1. Ga3AlN4 (space group #160): HSEsol+SOC theoretical E_g^dir 3.543 eV; vs measured: Ga3AlN4 (alloy, P63mc): band gap = 3.95 eV (film, 106 nm, 300 K, spectroscopic ellipsometry)